## SnPb3SSe2Te (Pmmm, orthorhombic)
LAK results
remark: doubtful: the cell and its end members may not have kept one structure
mixing energy relative to Pb4SSe2Te and Sn4SSe2Te in the Pmmm structure: -2.806 meV/atom

## zinc-blende SnC (F-43m), (110) surface, 5.4 Å film, hydrogen-capped
WC results
remark: doubtful: it includes the strain energy of another functional's geometry
surface energy referenced to the bulk and molecular H2: -0.286 J/m^2

## Y2CoAgSb2(11-20) surface (R3m, rhombohedral), 4.6 Å thin film
WC results
E_vac − E_CBM: 3.03 eV

## tungsten silicide (WSi2), slab cut parallel to the (0001) plane, ~9 Å thick, outermost Si replaced by Cu
PBEsol results
work function Φ: 5.01 eV

## Ga2AlN3 (R3), Ge substituting for Ga (site 2 of 2), 1 in 16
PBE results
a: 5.532 angstrom
unit cell dimension c: 15.60 angstrom
mean dopant-site bond length (CN = 4): 1.934 angstrom
ΔV/V (per-atom volumes): 0.861 %

## ordered Hf0.5Zr0.5W0.5Mo1.5 (R3m, rhombohedral), neutral Mo-on-Hf antisite defect (Mo_Hf), relative to the pure elements, supercell of 24 atoms
optB88-vdW results
remark: doubtful: it includes the strain energy of another functional's geometry
E_form: 1.72 eV

## Ge9SnSi2 (Cm)
PET-OMat-S (machine-learned potential) results
mixing energy relative to Ge3Si and Ge3Sn in the R3m structure: -0.428 meV/atom

## ordered Ge0.125Si0.875 (Amm2, orthorhombic), substitutional Bi on the Ge site (Bi_Ge), 1/4 substitution
SCAN results
remark: doubtful: it includes the strain energy of another functional's geometry
substitutional energy: 1.74 eV

## AlBN2, sheet
HSE06 results
ionization potential: 6.20 eV

## ordered Zr0.5Ti0.5O2 (P2/c, monoclinic)
vdW-DF-cx results
calculated min. direct gap: 2.832 eV
lab value: Zr0.5Ti0.5O2 (alloy, Pbcn): band gap 3.65 eV (diffuse reflectance at room temperature)

## NiSi (Pmmn), (010) surface, 9.8 Å film
PBEsol results
average distance from each atom to its closest neighbor: 2.313 angstrom
distance between the top and bottom atomic planes of the slab: 8.162 angstrom
shortest interatomic contact: 2.267 angstrom

## VTaNbC3 (P3m1, trigonal), neutral vanadium-on-Nb antisite defect, relative to the pure elements, supercell of 24 atoms
PET-OMat-S (machine-learned potential) results
E_form: 0.35 eV

## Ni3SnPbS2 (R-3m, rhombohedral)
RPBE results
mixing energy relative to Ni3Pb2S2 and Ni3Sn2S2 in the R-3m structure: 2.164 meV/atom

## ordered Cd0.5Zn0.5O (P-4m2, tetragonal)
HSE06 results
calculated electronic band gap: 1.46 eV

## NbWC (P3m1), (11-20) surface, 4.6 Å film
PBEsol results
work function Φ: 3.76 eV

## 3R-moly disulfide (R3m, rhombohedral), 2D sheet, 5-layer
PBE+D3(BJ) results
average distance from each atom to its closest neighbor: 2.399 angstrom
geometric thickness (center to center of the outermost atoms): 27.18 angstrom
mean interlayer distance: 6.013 angstrom